TiTaC2 in P4/mmm by r²SCAN → volume 10.7 A^3/atom
barium chromate (BaCrO4) in I41/a by r²SCAN → formation energy -2.56 eV per atom; vs measured: BaCrO4 (Pnma): formation enthalpy -1428 kJ/mol (298 K)
barium zinc oxysulfide (BaZnOS) in Cmcm by r2SCAN+rVV10 → volume 19.2 A^3/atom; vs measured: volume 19.47 Å³/atom (240 K, diffraction)
potassium hexachlorohafnate (K2HfCl6) in P4/mnc by GGA-PBE → volume 30.5 A^3/atom
Cs4BiBr3 in C2/m by HSE06+D3 → calculated minimum vertical gap between the valence and conduction bands 1.06 eV, theoretical density 5.01 g/cm^3, energy above the convex hull of competing phases 46 meV/atom
K2Fe6O9 in P-1 by r2SCAN+U → theoretical density 4.04 g/cm^3, energy above the convex hull of competing phases 52 meV/atom
rutile ZnF2 in P42/mnm by r²SCAN → volume 11.5 A^3/atom; vs measured: volume 11.56 Å³/atom (293 K, diffraction)
ordered Cd0.25Zn0.75Te in I-42m by HSEsol → calculated minimum vertical gap between the valence and conduction bands 1.99 eV, theoretical density 5.79 g/cm^3, energy above the convex hull of competing phases 5 meV/atom